Mg2CdFeO4 (space group P4/mmm) by PBEsol → a-axis length 3.991 Å, c-axis length 5.838 Å, calculated density 5.014 g/cm^3, mean nearest-neighbor separation 2.114 Å, shortest Mg–neighbor distance in the first coordination shell 2.469 Å, d_max from Mg to its first coordination shell 2.476 Å
TlGa2P3 (space group #119), on the lattice of TlIn2P3 by PBE → bulk elastic modulus 27 GPa
Sb2SeTe2, 2D slab, +3% biaxial strain in its plane by LAK (remark: doubtful) → E_vac − E_VBM 5.09 eV
In2ClBr (space group #38) by r2SCAN → effective mass of electrons 0.23 m₀
Fe2InO4 (space group #166), spins alternating (10-10) planes by PBEsol → maximum local spin moment 3.504 Bohr magnetons
rutile-type silica by PBEsol → cell volume per atom 7.9 A^3/atom; vs measured: volume 7.77 Å³/atom (diffraction)
PtNiSi2 (space group #31) by PBEsol → d_max from Si to its first coordination shell 2.737 Å
CdZnW2O8 (space group #3), +1.5% shear strain between [001] and [010] by PBEsol → mean nearest-neighbor separation 1.894 Å, shortest O–neighbor distance in the first coordination shell 1.798 Å, d_max from O to its first coordination shell 2.425 Å
Sc2InAl2N5 (space group R-3m) by PBE → effective mass of electrons 0.54 m₀
Ni3Sn4 (space group #12), -3% biaxial strain in the (100) plane by LDA → cell volume per atom 16.6 A^3/atom; vs measured: unstrained Ni3Sn4 (C2/m): volume 17.86 Å³/atom (diffraction)
CsKCdSe2 (space group P-4m2), on the lattice of CsKMgSe2 by PBEsol → shear modulus (VRH average) 9.12 GPa, isotropic Young's modulus in the Voigt–Reuss–Hill (VRH) scheme 24.77 GPa, elastic tensor component C11 38.99 GPa, elastic tensor component C12 22.57 GPa, elastic tensor component C13 21.47 GPa
Sn3SiO8 (space group #65) by PBE → a-axis length 6.607 Å, unit-cell edge length b 6.622 Å, c-axis length 6.229 Å, calculated density 6.242 g/cm^3, mean nearest-neighbor separation 1.928 Å
BaAgAs (space group P63/mmc), -0.75% uniaxial strain along [0001] by SevenNet-l3i5+D3(BJ) (machine-learned potential) → cell volume per atom 27.2 A^3/atom; vs measured: unstrained BaAgAs (P63/mmc): volume 27.32 Å³/atom (diffraction)
cubic tantalum nitride by PBEsol → elastic tensor component C44 65.03 GPa, Poisson's ratio (Hill) 0.337, polycrystalline longitudinal sound velocity 5.884 km/s, transverse acoustic velocity v_T in polycrystalline form 2.916 km/s, Debye temperature from elastic constants 445.3 K
InBBi2 (space group #160) by PBEsol → calculated electronic band gap 0.00 eV
AgAuPd2In8 (space group #89) by LDA → calculated electronic band gap 0.00 eV
chalcopyrite copper aluminum disulfide (space group #122) by RPBE → calculated direct gap E_g,dir 1.581 eV; vs measured: band gap 3.5 eV (chalcopyrite, 298 K)
BeFeNi2 (space group P4/mmm) by PBE → a-axis length 2.527 Å, c-axis length 6.313 Å, calculated density 7.507 g/cm^3, mean nearest-neighbor separation 2.322 Å, shortest Fe–neighbor distance in the first coordination shell 2.523 Å, d_max from Fe to its first coordination shell 2.527 Å
KNi2Hg9 (space group #191) by LDA → average DOS within approximately ±0.4 eV of the Fermi level 0.465 states/eV per atom
Zr2Ga6C (space group #225) by PBEsol → bulk elastic modulus 101 GPa
NaLiS2 (space group #156) by SevenNet-0+D3(BJ) (machine-learned potential) → cell volume per atom 18.0 A^3/atom
Mg3ZnSe4 (space group #215) by PET-OMat-S (machine-learned potential) → bulk elastic modulus 47 GPa
Ni5CuAl6 (space group #65) by MACE-MPA-0 (machine-learned potential) → lowest ω_opt(Γ) (< 0 if imaginary) 83.54 cm⁻¹
TiPtSe4 (space group P-3m1), +2% biaxial strain in the (0001) plane by LDA (VWN) → average DOS within approximately ±0.2 eV of the Fermi level 0.328 states/eV per atom